crystal; symmetry; system; theory; remark; result; lab value
rock-salt SrS; Fm-3m; -; LDA; -; "shear modulus (Hill average) 37.09 GPa; Young's modulus (Hill average) 91.90 GPa; elastic constant C11 137.8 GPa; elastic constant C12 19.06 GPa; elastic constant C44 26.81 GPa; Poisson's ratio (Hill average) 0.239"; -
cubic N₃SSc₄; Pm3̄m, no. 221; -; PET-OMAD-S (machine-learned potential); -; "shear modulus (Hill average) 135.1 GPa; Young's modulus (Hill average) 318.6 GPa; highest zone-centre vibration of the computed cell 581.4 cm⁻¹; energy of mixing from ScS and ScN in the Fm-3m structure 246.4 meV/atom; Poisson's ratio (Hill average) 0.179; longitudinal speed of sound in a polycrystal 9.084 km/s"; -
cubic Hf₃N₄Ti; Pm3̄m, no. 221; -; r2SCAN; -; formation energy -1.9 eV/atom; -
tetragonal CuGaTi₂; P4/mmm, no. 123; lattice parameters set to Ti₂CuAl values; vdW-DF; -; density of states within about 0.2 eV of the Fermi level 1.007 states/eV per atom; -
rocksalt SSc; Fm3̄m, no. 225; -; r2SCAN; -; "density of states within about 0.2 eV of the Fermi level 0.516 states/eV per atom; mean Fermi velocity 7.482 10⁵ m/s; Drude plasma energy (mean over directions) 6.708 eV; resistivity times mean free path, ρλ (mean over directions) 8.611 10⁻¹⁶ Ω m²"; -
hexagonal LaP; P6₃/mmc, no. 194; -; LDA; -; "density of states within about 0.2 eV of the Fermi level 0.151 states/eV per atom; mean Fermi velocity 3.451 10⁵ m/s"; -
layered LiO₂Rh; -; -3% isotropic strain within the (0001) plane; PBE; -; calculated smallest direct gap 1.303 eV; -
delafossite AgInO₂; -; +1% (0001) biaxial strain, out-of-plane dimension fixed; PBE; -; calculated band gap 0.2 eV; unstrained AgInO2 (R-3m): band gap 2.0 eV
L21 Cu₂InSc; -; -; PBEsol; -; "elastic constant C44 81.12 GPa; Poisson's ratio (Hill average) 0.302; longitudinal speed of sound in a polycrystal 4.919 km/s; transverse speed of sound in a polycrystal 2.621 km/s; elastic Debye temperature 348.6 K"; -
rhombohedral AlN₄ScY₂; R3̄m, no. 166; -; PET-OMat-S (machine-learned potential); -; bulk modulus 172 GPa; -
trigonal BGaNP; P3m1, no. 156; -; HSE06@PBE; -; calculated smallest direct gap 1.360 eV; -
CaPt5; P6/mmm; -; r2SCAN; -; resistivity times mean free path, ρλ (along c) 8.618 10⁻¹⁶ Ω m²; -
rhombohedral KNbO₃; R3m, no. 160; P = 6 GPa; PET-OMAD-S (machine-learned potential); -; volume 12 Å³/atom; KNbO3 (P4mm) at ambient pressure: volume 12.98 Å³/atom (diffraction)
CuBr; P63mc; -; r²SCAN0; -; calculated smallest direct gap 3.217 eV; CuBr (γ, F-43m): band gap 3.08 eV (0 K, direct)
B2 LaMg; Pm3̄m, no. 221; -; rSCAN; -; volume 31 Å³/atom; volume 31.17 Å³/atom (diffraction)
cubic InRu₂W; Fm3̄m, no. 225; -; PBE; -; volume 16 Å³/atom; -
A15 V3Sb; Pm-3n; -; PW91; -; formation energy -0.2 eV/atom; -
In3BP4; P-43m; -; PBEsol; -; "density 4.706 g/cm³; mean distance to the nearest neighbour 2.228 Å; lattice constant a 5.530 Å; mean distance from In to its 4 nearest neighbours 2.532 Å; mean distance from B to its 4 nearest neighbours 2.045 Å"; -
Na; Im-3m; at 8 GPa; r2SCAN; -; volume 24 Å³/atom; Na (Im-3m) at ambient pressure: volume 37.71 Å³/atom (5 K, diffraction)
orthorhombic MoNSiW; Pmm2, no. 25; -; PBEsol; -; "density of states within about 0.2 eV of the Fermi level 0.420 states/eV per atom; mean Fermi velocity 3.738 10⁵ m/s; shear modulus (Hill average) 99.47 GPa; Young's modulus (Hill average) 265.8 GPa; Drude plasma energy (mean over directions) 4.088 eV; resistivity times mean free path, ρλ (mean over directions) 14.31 10⁻¹⁶ Ω m²"; -
hexagonal CHfZr₂; P6₃/mmc, no. 194; -; RPBE; doubtful: it includes the strain energy of another functional's geometry; formation energy -0.5 eV/atom; -
cubic ReW; Pm3̄m, no. 221; -; revPBE; -; volume 16 Å³/atom; -
NbMo3; P2/m; -; PBEsol; -; volume 16 Å³/atom; -
cubic H₂La; -; -; PBEsol; -; "density of states within about 0.2 eV of the Fermi level 0.318 states/eV per atom; mean Fermi velocity 5.074 10⁵ m/s; Drude plasma energy (mean over directions) 3.937 eV; resistivity times mean free path, ρλ (mean over directions) 16.79 10⁻¹⁶ Ω m²"; H2La (Fm-3m): plasma energy 3.88 eV (film, ellipsometry)
tetragonal Hg₂MgTe₃; I4̄m2, no. 119; -; PBEsol; -; "elastic constant C44 17.48 GPa; Poisson's ratio (Hill average) 0.353; longitudinal speed of sound in a polycrystal 2.947 km/s; transverse speed of sound in a polycrystal 1.403 km/s; elastic Debye temperature 144.8 K"; -
zinc-blende ZnSe; F-43m; +2.4% biaxial strain in the (001) plane; GW (G₀W₀@PBE); -; calculated smallest direct gap 2.182 eV; unstrained ZnSe (F-43m): band gap 2.6 eV (0 K)
B2 ScRh; Pm-3m; -; PET-OMAD-S (machine-learned potential); -; "longitudinal speed of sound in a polycrystal 5.207 km/s; transverse speed of sound in a polycrystal 2.571 km/s; elastic Debye temperature 340.1 K"; Debye temperature 409 K (CsCl type, calorimetric, extrapolated to 0 K)
monoclinic As₃PTa₄; C2, no. 5; -; PET-OMAD-S (machine-learned potential); -; volume 17 Å³/atom; -
delafossite CuGaO₂; R3̄m, no. 166; -; PET-OMAD-S (machine-learned potential); -; volume 11 Å³/atom; volume 11.32 Å³/atom (diffraction)
MgZn2O3; I-4m2; -; PET-MAD-S 1.6 (machine-learned potential); -; "mean lattice thermal conductivity at 300 K 36.63 W/(m K); lattice thermal conductivity across the c axis at 300 K 41.33 W/(m K); mean lattice thermal conductivity at 300 K with a single isotope of each element 39.72 W/(m K)"; -
tetragonal CuNb₂Ru; P4/mmm, no. 123; -; MACE-MPA-0 (machine-learned potential); -; bulk modulus 147 GPa; -
rocksalt HfN; Fm3̄m, no. 225; -; r2SCAN; -; phonon-limited resistivity at 300 K 16 μΩ cm; resistivity 33 μΩ cm (cubic, 298 K)